Calculations on FeCo8 (space group I4/mmm) (-0.8% strain applied along the [100] axis) with PET-OMat-S (machine-learned potential) yield a strain energy of 0.524 meV atom⁻¹ and a uniaxial stress (tension positive) of -1.941 GPa.

Calculations on Fe6Sc2N (space group P4/mmm) with PBEsol yield a crystallographic density D_x of 6.953 g cm⁻³, a ⟨d_NN⟩ of 2.190 Å, a lattice parameter a of 3.945 Å, a unit cell dimension c of 6.736 Å and an average distance from the Sc site to its 12 nearest neighbors of 2.661 Å.

Calculations on SnGe4C (space group P3m1) with r2SCAN yield a near-Fermi-level density of states (DOS, window half-width ≈ 0.2 eV) of 0.138 states/eV per atom.

With r2SCAN, we obtain for ordered SrHf0.5Ti0.5O3 (space group P4/mmm) (under 10 GPa pressure) a median optical transition energy of 8.243 eV.

With r2SCAN, we obtain for PbMgSe2 (space group R-3m) (P-1-ordered, unlike-pair fraction 50%) a crystallographic density D_x of 6.493 g cm⁻³, a ⟨d_NN⟩ of 2.857 Å, a lattice parameter a of 4.097 Å and a unit cell dimension c of 20.56 Å.

Calculations on ordered Sr0.5Ca0.5ZnCl4 (space group I-4) with r2SCAN yield a ΔE_f of -2.1 eV per atom.

Calculations on Sr2Mo2NO5 (space group P4/mmm) with PBEsol yield a single-crystal elastic constant C33 of 396.6 GPa, a single-crystal elastic constant C44 of 84.37 GPa, a Poisson's ratio from the Hill-averaged bulk and shear moduli of 0.281, a longitudinal sound velocity v_l (polycrystalline) of 7.422 km s⁻¹, a v_t (polycrystal) of 4.093 km s⁻¹ and a Θ_D (elastic) of 588.3 K.

With TASK, we obtain for Cd2Mg6S5Te3 (space group P3m1) (+0.5% biaxial strain in the (0001) plane) a theoretical energy band gap of 1.9 eV.

Calculations on YTiF6 (space group Fm-3m) with SevenNet-l3i5 (machine-learned potential) yield a volume per atom of 18 Å³/atom.

With MS-PBEl, we obtain for MnNiSn (space group F-43m) a net spin moment of 1.2 μB/atom.

Calculations on CO2 (space group P4_2/mnm) with rVV10 yield an electron effective mass of 0.71 m_0.

Calculations on ordered Ti0.75Zr0.25S0.75Se1.25 (space group Cm) with HSE06+D3(BJ) (remark: doubtful) yield a theoretical min. direct gap of 0.444 eV.

Calculations on CaCoNi2Ga4 (space group R-3m) with PBEsol+DMFT yield a largest persistent d-electron local moment in the paramagnet of 0.273 Bohr magnetons, an instantaneous d-shell moment (maximum over sites) of 1.387 Bohr magnetons and a m*/m_band of 1.284.

With PBEsol, we obtain for NiAgPd2In2 (space group P3m1) (in the unit cell of NiAgCu2In2) a near-Fermi-level density of states (DOS, window half-width ≈ 0.2 eV) of 0.422 states/eV per atom.

With rev-vdW-DF2, we obtain for LiHgBi (space group Cmcm) a ΔE_f of -0.2 eV per atom.

Calculations on Li3Y3Pd2PtSi3 (space group Imm2) with PBEsol (remark: doubtful) yield an electron effective mass of 0.76 m_0.

Calculations on PuGa (space group I4/mmm) with PBEsol+D3(BJ)-ATM (remark: doubtful: it relaxed to a cell whose proportions differ from the given one's by over 8%) yield a ΔE_f of -0.4 eV per atom.

With HSE06, we obtain for MgTaPt2 (space group Fm-3m) a theoretical energy band gap of 0.0 eV.

With GLLB-SC, we obtain for NaMg2AlSeS3 (space group Cm) ((010) plane strained biaxially by +2%, remaining dimensions unchanged) a theoretical energy band gap of 5.6 eV.

With HSE06, we obtain for gamma-TeO2 (+1% strain applied along the [001] axis) a volume per atom of 16 Å³/atom. In the lab, unstrained TeO2 (P212121) shows a volume of 15.23 Å³/atom (diffraction).

With HSE06, we obtain for ordered Cd0.125Hg0.375Zn0.5Se (space group P3m1) a lattice parameter a of 4.189 Å, a unit cell dimension c of 27.57 Å, a crystallographic density D_x of 6.373 g cm⁻³ and a ⟨d_NN⟩ of 2.535 Å.

With rev-vdW-DF2, we obtain for ordered Hf0.5Zr0.5Se1.75Te0.25 (space group Pm) (+1.5% strain applied along the [100] axis) a strain energy of 1.544 meV atom⁻¹ and a uniaxial stress (tension positive) of 1.345 GPa.

With r2SCAN, we obtain for ordered IrNiCuAl0.5Ga2.5 (space group I4mm) (under 4 GPa pressure) a lattice parameter a of 4.206 Å, a unit cell dimension c of 17.22 Å, a crystallographic density D_x of 10.95 g cm⁻³, a ⟨d_NN⟩ of 2.523 Å, a shortest Ni–neighbor distance in the first coordination shell of 2.481 Å and a longest Ni bond length in the first coordination shell of 2.974 Å.

With rev-vdW-DF2, we obtain for Co2Te (space group Cmcm) a net spin moment of 0.7 μB/atom.

With PBEsol, we obtain for ordered Sc0.6In0.2Ga0.2N (space group Imm2) (biaxial ε_∥ = -4.5%, (001) plane) a hole effective mass (harmonic mean over directions) of 0.442 m_0, a strain energy of 68.62 meV atom⁻¹ and an average in-plane stress (σ_xx + σ_yy)/2 (tensile > 0) of -22.86 GPa.

With PBEsol, we obtain for ordered Cd0.4Zn0.6Se0.6Te0.4 (space group R3m) (under 2 GPa pressure) a theoretical energy band gap of 0.0 eV.

With HSE06, we obtain for Zr6RuRh (space group I4/mmm) (biaxial ε_∥ = -3.6%, (001) plane) a theoretical energy band gap of 0.0 eV.

Calculations on CdMnTe2 (space group Cm) with TASK yield a largest local spin magnetic moment μ_spin of 4.464 Bohr magnetons.

With r2SCAN, we obtain for AgCuHgSiS4 (space group I-4) a volume per atom of 21 Å³/atom.

Calculations on Mn3GaVSe8 (space group R3m) (biaxial ε_∥ = -0.5%, (0001) plane) with PBEsol (remark: doubtful) yield a net spin moment of 0.4 μB/atom.

With PET-OMat-S (machine-learned potential), we obtain for Pd2BiSbAs2 (space group P2_1) a G_H of 25.83 GPa, a Young's modulus (Voigt–Reuss–Hill average) of 70.73 GPa, a Poisson's ratio from the Hill-averaged bulk and shear moduli of 0.369, a longitudinal sound velocity v_l (polycrystalline) of 3.759 km s⁻¹, a v_t (polycrystal) of 1.711 km s⁻¹ and a Θ_D (elastic) of 205.7 K.

Calculations on Ti4CrN4 (space group I4/m) with PBEsol+DMFT yield a largest persistent d-electron local moment in the paramagnet of 0.891 Bohr magnetons, an instantaneous d-shell moment (maximum over sites) of 2.157 Bohr magnetons and a m*/m_band of 1.612.